First-principles data

[PBE] GeSi2N4 (P21/m), O_N (site 3 of 4), 1/16 substitution: calculated maximum gap around the Fermi energy = 1.858 eV, calculated HOMO-LUMO energy gap ΔE_HL = 0.432 eV
[PBEsol] ordered NaCl0.75Br0.25 (Immm), -0.75% biaxial strain in the (100) plane: calculated maximum gap around the Fermi energy = 4.760 eV, calculated HOMO-LUMO energy gap ΔE_HL = 4.760 eV
[HSE06@PBE] orthorhombic SiSe2 (Ibam): calculated maximum gap around the Fermi energy = 2.370 eV, calculated HOMO-LUMO energy gap ΔE_HL = 2.370 eV; vs experimental value: SiSe2 (phase not stated): band gap = 2.4 eV
[HSE06@PBE] KBe2BO3F2 (R32): calculated maximum gap around the Fermi energy = 8.019 eV, calculated HOMO-LUMO energy gap ΔE_HL = 8.019 eV; vs experimental value: optical gap = 8.43 eV (UV absorption edge)
[r2SCANh] CsRbAg4I6 (Amm2): calculated maximum gap around the Fermi energy = 3.389 eV, calculated HOMO-LUMO energy gap ΔE_HL = 3.389 eV
[vdW-DF-cx] Hg2SiO4 (Fddd), Sb_Si, 1/4 substitution: calculated maximum gap around the Fermi energy = 0.595 eV, calculated HOMO-LUMO energy gap ΔE_HL = 0.000 eV
[LDA] GeSi3O8 (Cmmm): calculated maximum gap around the Fermi energy = 3.937 eV, calculated HOMO-LUMO energy gap ΔE_HL = 3.937 eV
[HSE06+D3(BJ)] alpha-cadmium diphosphide, neutral V_Cd, 24-atom host supercell (remark: doubtful): calculated maximum gap around the Fermi energy = 1.263 eV; vs experimental value: undoped CdP2 (P43212): band gap = 2.02 eV (single crystal, 293 K)